PBE+U gives ordered Hf0.25Zr0.5Ti0.25S2 [No. 25] a net moment of 0.02 μB/atom.
r2SCAN+rVV10 predicts that CdSn2SSe2 [P3m1] has a volume of 24.6 Å³/atom.
PET-OMat-S (machine-learned potential) predicts that Ta4AlGeC2 [No. 187] has an elastic constant C44 of 140.4 GPa.
DFT-PBE gives the iron phosphide Fe2P [No. 225] a theoretical band gap of 0.00 eV. As measured, Fe2P (P-62m) has a band gap of 0 eV (metallic, no gap).